With LDA, we obtain for ordered CdS0.8Te0.2 [R3m] a volume of 25.7 Å³/atom. With HSE06, we obtain for Pt3ScLu2Li3Si3 [Imm2] a volume of 15.5 Å³/atom. Calculations on AlB2N2P [I-4m2] (+3% strain applied along the [001] axis) with PET-OMAD-S (machine-learned potential) yield a volume of 9.5 Å³/atom. Calculations on CuPtF6 [R-3] (+2% uniaxial strain along [0001]) with r²SCAN yield a volume of 12.1 Å³/atom. Measurements on unstrained CuPtF6 (P-1) find a volume of 12.28 Å³/atom (diffraction).